First-principles data

Q: What does HSE06@PBE give for a (001)-oriented m-zirconia surface (7.8 Å slab)?
A: The calculated E$_g$ is 5.80 eV.
Measurements on bulk ZrO2 (P21/c) find a band gap of 5.5 eV.

Task: estimate the hybrid DFT (HSE06) result for BaNi$_2$Si [Pmmn] (remark: doubtful: it includes the strain energy of another functional's geometry).
Answer: ΔH$_f$ -0.46 eV atom⁻¹

Q: What does hybrid DFT (HSE06) give for MgHfCd$_2$ [P4/mmm]?
A: The DOS near E$_F$ (about ±0.4 eV) is 0.335 states/eV per atom.

Q: What does hybrid DFT (HSE06) give for HgZnCdSSe$_2$ [P1]?
A: The volume is 25.9 Å³ per atom.

Task: estimate the MS-B86bl result for Mn$_2$Pt$_9$Sn [P4/mmm].
Answer: DOS near E$_F$ (about ±0.4 eV) 0.699 states/eV per atom, spin polarisation in the vicinity of the Fermi level 23.87 % and largest local spin magnetic moment μ$_{spin}$ 4.004 Bohr magnetons

Q: What does DFT (r2SCAN) give for a sheet of In3GaTe4?
A: The ΔH$_f$ is -0.44 eV atom⁻¹.

Task: estimate the DFT (r2SCAN) result for Pb substituting for Al in RhCuAl2 [Fm-3m] (1 in 16).
Answer: substitution energy E$_{sub}$ 3.00 eV

Q: What does hybrid DFT (HSE06) give for TaNb$_2$W$_4$Cr [C2/m]?
A: The DOS near E$_F$ (about ±0.4 eV) is 0.498 states/eV per atom.

Task: estimate the DFT-LDA result for the point defect $\mathrm{Bi_{Te}}$ (site 2 of 4) in Cd$_4$ZnSTe$_4$ [Cm] (1 in every 12 substituted) (remark: doubtful: it includes the strain energy of another functional's geometry).
Answer: substitution energy E$_{sub}$ 1.76 eV

Task: estimate the HSE06+D3(BJ) result for ZrSn$_4$S$_2$Se$_8$ [P3m1].
Answer: calculated width of the largest electronic gap close to E$_F$ 1.188 eV and calculated occupied-unoccupied gap 1.188 eV

Q: What does hybrid DFT (HSE06) give for a (11-20)-oriented Sc$_2$ZrN$_3$ surface [P-3m1] (9.5 Å slab)?
A: The workfunction is 2.20 eV.

Task: estimate the SG4 result for a thin film exposing the (010) face of Au$_2$Zn$_2$Al (around 14 Å in thickness, indices relative to the ordered structure's axes, outermost Au exchanged for Pd) (remark: doubtful: the cells may differ in a second way, such as a distortion that only some of them made, so their differences needn't come from the stated change).
Answer: workfunction 4.36 eV

Q: What does rev-vdW-DF2 give for the neutral point defect $\mathrm{v_{Nb}}$ (site 4 of 4) in Nb$_4$MoS$_{10}$ [R3m] (periodic cell with 45 atoms)?
A: The DOS near E$_F$ (about ±0.4 eV) is 0.492 states/eV per atom.

Task: estimate the DFT (PBEsol) result for Ni substituting for Al in AgCu2AlS4 [I-42m] (1 in 4).
Answer: substitution energy E$_{sub}$ 1.95 eV

Task: estimate the r2SCAN+SOC result for the point defect $\mathrm{Sr_{Ba}}$ in Ba$_3$Mg$_4$Zn$_4$ [I-42m] (1 in every 9 substituted).
Answer: DOS near E$_F$ (about ±0.4 eV) 0.763 states/eV per atom

Task: estimate the DFT (r2SCAN) result for Sn substituting for In (next to 3 As and 1 Sb) in In2Al8As5Sb5 [P1] (1 in 4) (remark: doubtful: the k-mesh, or the interpolation on it, may be too coarse).
Answer: ⟨d$_{NN}$⟩ (dopant site, 4-fold coordination) 2.677 Å

Task: estimate the r2SCAN+D4 result for the point defect $\mathrm{Cd_{Ga}}$ in InGaS$_2$ [I4/mcm] (1 in every 8 substituted).
Answer: DOS near E$_F$ (about ±0.4 eV) 0.187 states/eV per atom

Q: What does DFT (r2SCAN) give for the neutral point defect $\mathrm{v_{Ta}}$ (site 1 of 2) in Ta$_2$WSe$_2$Te$_4$ [P3m1] (periodic cell with 36 atoms) (remark: doubtful: the cells may differ in a second way, such as a distortion that only some of them made, so their differences needn't come from the stated change)?
A: The DOS near E$_F$ (about ±0.4 eV) is 0.396 states/eV per atom.

Q: What does DFT (PBEsol) give for a (110)-oriented Rb$_2$MnCu$_2$Te$_4$ surface [C2/m] (7.6 Å slab) (remark: doubtful)?
A: The workfunction is 4.19 eV.

Task: estimate the hybrid DFT (HSE06) result for a (100)-oriented LaRhNiSnSb surface [P4/nmm] (6.6 Å slab) (remark: doubtful: it includes the strain energy of another functional's geometry).
Answer: E$_{surf}$ 1.19 J m-2

Q: What does DFT (PBEsol) give for the neutral point defect $\mathrm{v_{W}}$ in NbWCr$_2$ [P4/mmm] (periodic cell with 32 atoms)?
A: The DOS near E$_F$ (about ±0.4 eV) is 0.911 states/eV per atom.

Task: estimate the DFT (r2SCAN) result for the point defect $\mathrm{Cd_{Al}}$ (12-fold site) in YRhAl$_5$ [P4/mmm] (10% Cd substitution).
Answer: DOS near E$_F$ (about ±0.4 eV) 0.264 states/eV per atom

Q: What does DFT (r2SCAN) give for the (11-20) surface of Y2C electride [R-3m] (8.9 Å film)?
A: The average nearest-neighbor distance ⟨d$_{NN}$⟩ is 2.340 Å, the slab thickness between the outermost nuclei is 7.196 Å and the minimum interatomic distance is 2.285 Å.

Q: What does DFT (r2SCAN) give for Ga substituting for B in Al6BAs7 [R3m] (1 in 4)?
A: The lattice parameter along the a axis is 3.957 Å, the c-axis lattice parameter is 67.92 Å, the d$_{avg}$ (doped site to nearest atom) is 2.409 Å and the relative variation of the volume per atom is 1.261 %.